1. BCl3 in P63/m: PBEsol+D3 softest optical mode frequency at q = 0 (negative if unstable) 48.97 cm⁻¹
2. Mg2LaNbO6 in I4/m, #87: WC (remark: doubtful: it includes the strain energy of another functional's geometry) formation energy per atom -2.46 eV atom⁻¹
3. Ca2Cu4Te3Se in Cm, at 1.5 GPa: DD-r2SCANH theoretical min. direct gap 1.733 eV
4. Sn2ZrF8 in C2/m, #12, +1.2% biaxial strain in the (001) plane: DD-RSH-CAM theoretical min. direct gap 6.996 eV
5. LuO2 in C2/m: PBEsol+D3(BJ) theoretical electronic band gap 3.50 eV
6. SrZrSeO6 in P312, #149: GW (G0W0@PBEsol) theoretical min. direct gap 4.127 eV
7. MoSeTe in R3m, #160, +3% biaxial strain in the (0001) plane, other dimensions held: HSE06 hybrid DFT theoretical min. direct gap 1.541 eV
8. Ca3Pb6BiSb2 in C2/m, #12: HISS atomic volume 29.6 Å^3/atom
9. Na3LuBr6 in R3, #146: HSE06 hybrid DFT theoretical electronic band gap 5.64 eV
10. ordered In2S2.5Te0.5 in C2/m, #12: r2SCAN meta-GGA theoretical density 5.025 g/cm^3, mean nearest-neighbor separation 2.602 Å, unit cell dimension a 16.31 Å, unit-cell parameter b 3.906 Å, cell length c 8.067 Å, angle β between the conventional lattice vectors a and c 106.1 deg
11. tetragonal molybdenum digermanide, +1.5% shear strain between [001] and [100]: MS-B86bl theoretical electronic band gap 0.00 eV; vs observed: unstrained MoGe2 (phase not stated): band gap 0 eV (metallic, no gap)
12. anti-CdCl2-type diyttrium carbide, +0.8% biaxial strain in the (0001) plane: BEEF-vdW density of electronic states g(E) within roughly 0.2 eV on either side of the Fermi level 0.920 states/eV per atom, avg. Fermi velocity vF 2.027 10⁵ m/s, E_strain 1.632 meV atom⁻¹, average in-plane stress (tensile positive) 1.431 GPa
13. InBiSb2O6 in Pc: r2SCAN meta-GGA formation energy per atom -1.41 eV atom⁻¹
14. germanium tetrafluoride in I-43m, #217, at 2 GPa: MACE-MPA-0+D3(BJ) (machine-learned potential) (remark: without LO-TO splitting) highest optical phonon frequency at Γ 687 cm⁻¹
15. Rb2CdF2I2 in I4/mmm, #139: DFT (PBEsol) softest optical mode frequency at q = 0 (negative if unstable) 35.11 cm⁻¹, average ε∞ 3.414, orientationally averaged refractive index in the long-wavelength limit 1.848, linear birefringence (e-ray index minus o-ray index) 0.156
16. Pd6CuAu2Zn3 in Cmmm, at 20 GPa: r2SCAN meta-GGA (remark: without LO-TO splitting) highest optical phonon frequency at Γ 267 cm⁻¹
17. TaRh2Ni in P4/mmm, #123: r2SCAN meta-GGA unit cell dimension a 3.852 Å, cell length c 3.691 Å, theoretical density 13.51 g/cm^3, mean nearest-neighbor separation 2.667 Å
18. BaAs3 in C2/m, #12: r2SCAN+SOC density of electronic states g(E) within roughly 0.2 eV on either side of the Fermi level 0.055 states/eV per atom
19. CuRh2Al in Fm-3m, #225: r2SCAN meta-GGA (remark: without LO-TO splitting) highest optical phonon frequency at Γ 306 cm⁻¹
20. Mo2RhNi in Pmmm: BEEF-vdW density of electronic states g(E) within roughly 0.2 eV on either side of the Fermi level 0.823 states/eV per atom, avg. Fermi velocity vF 3.517 10⁵ m/s
21. ordered Ga0.5Al0.5BP2 in Amm2, #38: revM06 atomic volume 15.6 Å^3/atom
22. InS in Pnnm, -4.5% biaxial strain in the (010) plane: r2SCAN meta-GGA (remark: without LO-TO splitting) highest optical phonon frequency at Γ 332 cm⁻¹; vs observed: unstrained InS (Pnnm): highest zone-centre phonon 317.6 cm⁻¹ (single crystal, 300 K, Raman scattering)
23. HgTl2PbCl4 in C2/m, #12, -3% biaxial strain in the (100) plane, other dimensions held: AM05 theoretical min. direct gap 2.241 eV
24. Ni4Au in R-3m, at 8 GPa: DFT (PBEsol) atomic volume 11.6 Å^3/atom